PET-OMat-S (machine-learned potential) gives ZnCd₂Se₃ (I4̄m2) an average volume per atom of 27.7 A^3/atom.
MACE-MPA-0+D3(BJ) (machine-learned potential) predicts that Ca₅As₃H (P6₃/mcm) (+2% (0001) biaxial strain) has an E(ε) − E(0) of 7.869 meV/atom and an average in-plane stress (tensile positive) of 2.742 GPa.
GGA-PBE predicts that NiCuCoRh (Pmm2) (ordering with Pmm2 symmetry, 100% of pairs unlike) has an average volume per atom of 12.2 A^3/atom.
GGA-PBE gives ordered Ba₀.₅Ca₀.₅ZrO₃ (P4/mmm) a lattice parameter a of 4.176 Å, a unit cell dimension c of 8.348 Å, a mass density of 5.200 g cm⁻³, an average nearest-neighbour interatomic distance of 2.244 Å, a smallest first-neighbour distance of oxygen of 2.038 Å and a longest O–neighbour distance in the first coordination sphere of 2.135 Å.
GGA-PBEsol gives In2Sb2PAs3 (Pmm2) (+1.12% shear strain between [010] and [001]) an average nearest-neighbour interatomic distance of 2.718 Å, a smallest first-neighbour distance of antimony of 2.692 Å and a longest Sb–neighbour distance in the first coordination sphere of 3.100 Å.
GGA-PBEsol predicts that Mn2Ni4ZnGe (C2/m) has a ΔE_f of -0.22 eV atom⁻¹.
SevenNet-l3i5+D3(BJ) (machine-learned potential) predicts that Mg4CdO5 (Immm) has an isotropic shear modulus μ (Hill approximation) of 88.87 GPa, a Hill Young's modulus E_H of 223.9 GPa, a ν (Hill average) of 0.260, a longitudinal acoustic velocity (polycrystalline average) of 7.638 km s⁻¹, a polycrystalline shear wave velocity of 4.350 km s⁻¹ and an elastic Debye temperature θ_D of 662.9 K.
SevenNet-0 (machine-learned potential) predicts that ZB GaAs (ε_[110] = +2%, uniaxial) has an average volume per atom of 24.0 A^3/atom. In experiments on unstrained GaAs (F-43m), the volume is 22.59 Å³/atom (diffraction).